DFT results

An isolated sheet of NbWSe₄ was studied in DFT (PBEsol), where its vacuum work function equals 5.40 eV.

The (010) surface of HfWO4 in Cmmm (6.9 Å film) was studied in DFT-LDA, where its vacuum work function equals 4.32 eV.

The (10-10) surface of Ru₂B₃ in P6₃/mmc, No. 194 (10.0 Å thick layer) was studied in r2SCAN+D3(BJ)-ATM, where its vacuum work function equals 5.01 eV.

Within DFT (PBE), the (110) surface of half-Heusler LuNiSb (6.6 Å thick layer) is found to have a vacuum work function of 3.85 eV.

Within DFT (PBE), a slab cut parallel to the (111) plane of AuGa₂ (about 14 Å thick, with indium in place of the outermost gallium) is found to have a vacuum work function of 3.86 eV.

The (11-20) surface of α-Zr (4.8 Å thick layer) was studied in DFT-LDA, where its vacuum work function equals 3.51 eV. Experimentally, Zr (α, P63/mmc) has a work function of 4.05 eV.

The (100) surface of Th2S3-type Ti₂O₃ (7.9 Å thick layer) was studied in LAK, where its vacuum work function equals 4.42 eV. Measurements on Ti2O3 (R-3c) find a work function of 3.9 eV (single crystal, (10-12) face, UHV cleaved).

Within WC, the (010) surface of HfTaNbC₃ in Imm2, No. 44 (6.7 Å thick layer) is found to have a vacuum work function of 3.28 eV.

The (010) surface of PdNiGeSi in Pmc2₁, No. 26 (11.8 Å thick layer) was studied in RPBE, where its vacuum work function equals 3.97 eV.

Within DFT-LDA, the (001) surface of rutile MoO₂ in P4₂/mnm, No. 136 (6.7 Å thick layer) is found to have a vacuum work function of 4.23 eV. As measured, MoO2 (monoclinic distorted rutile, P21/c) has a work function of 5.15 eV (VLEED).

The (001) surface of face-centered cubic Li (10.8 Å thick layer) was studied in revPBE, where its vacuum work function equals 3.07 eV. Experimentally, Li (phase not stated) has a work function of 2.9 eV (relatively uncertain value, field emission).

Within vdW-DF-cx, the (001) surface of Nb₄CrN₅ in I4/mmm, No. 139 (11.0 Å thick layer) (remark: not the ground state) is found to have a vacuum work function of 3.26 eV.